When C₃S₂Ti₆ (C2/m, No. 12) (biaxially strained by +1% in the (100) plane) is calculated with r2SCAN, the atomic volume is 13.4 A^3/atom.

We ran PET-OMAD-S (machine-learned potential) on ScGe2 (Cmcm) (-2.4% biaxial strain in the (001) plane) and found that its total energy per atom referenced to zero strain is 9.505 meV atom⁻¹ and its ⟨σ∥⟩ (tension positive) is -3.780 GPa.

We ran HSE06 on BaO₆PbScTi (F4̄3m, No. 216) and found that its formation energy from the elements is -2.58 eV atom⁻¹.

We ran LDA on S₅TeVW₂ (P3m1, No. 156) and found that its electronic DOS in a window of about ±0.2 eV centered on the Fermi energy is 0.337 states/eV per atom, its spin polarization near the Fermi level is -20.39 % and its highest spin moment of any atom is 0.364 μB.

When MnTiW (I4mm, No. 107) (biaxially strained by +2% in the (110) plane) is calculated with mBEEF (remark: doubtful: the reference from which the result counts may be unsound), the total energy per atom referenced to zero strain is 11.29 meV atom⁻¹ and the ⟨σ∥⟩ (tension positive) is 8.078 GPa.

We ran LAK on B₄Ti₃V (Cm, No. 8) ([100] axis strained by +1.5%, remaining dimensions unchanged) and found that its electronic DOS in a window of about ±0.2 eV centered on the Fermi energy is 0.433 states/eV per atom.

When AlAsB₃N₃ (Pm, No. 6) is calculated with r²SCAN+rVV10, the a-axis lattice constant is 5.015 Å, the cell parameter along the b axis is 2.690 Å, the length of lattice vector c is 6.075 Å, the mass density is 3.670 g/cm3, the average nearest-neighbor distance ⟨dNN⟩ is 1.612 Å and the angle β between the conventional lattice vectors a and c is 103.2 °.

We ran Tersoff (force field) on OZn (R3m, No. 160) (biaxially strained by -3% in the (101̄0) plane) and found that its total energy per atom referenced to zero strain is 10.11 meV atom⁻¹ and its ⟨σ∥⟩ (tension positive) is -3.861 GPa.

When VNi5 (Cmmm) (+1.5% uniaxial strain along [001]) is calculated with r2SCAN, the longest center-to-vertex distance in the Ni coordination polyhedron is 2.511 Å and the average transverse strain is -0.540 %.

We ran OFR2 on Al₂NiRu₄W (R3̄m, No. 166) (remark: doubtful: it includes the strain energy of another functional's geometry) and found that its formation energy from the elements is -0.32 eV atom⁻¹.

When CaY2Au2AgIn3 (Cm) is calculated with PBEsol, the atomic volume is 22.4 A^3/atom.

When CoIr₅Si₃ (I4̄m2, No. 119) is calculated with PET-OMat-S (machine-learned potential) (remark: without LO-TO splitting), the highest phonon wavenumber at q = 0 (without LO–TO splitting) is 381 1/cm.

When Cd₂Ga₂O₅ (R3m, No. 160) (in the Cd₂In₂O₅ lattice) is calculated with PBEsol, the electronic DOS in a window of about ±0.2 eV centered on the Fermi energy is 0.384 states/eV per atom.

We ran rMS-RPBEl on C₅MoSi₂Ta₂ (P3m1, No. 156) (43% unlike-species pairs, P3m1 ordering) and found that its electronic DOS in a window of about ±0.4 eV centered on the Fermi energy is 0.418 states/eV per atom.

When C10H6Cl2N2O4 (P-1) (+1% biaxial strain in the (001) plane) is calculated with r²SCAN+D3(BJ), the atomic volume is 11.6 A^3/atom. Measurements on unstrained C10H6Cl2N2O4 (P-1) find a volume of 12.24 Å³/atom (250 K, diffraction).

When AlLaZn (P6₃mc, No. 186) is calculated with PBEsol, the atomic volume is 23.0 A^3/atom.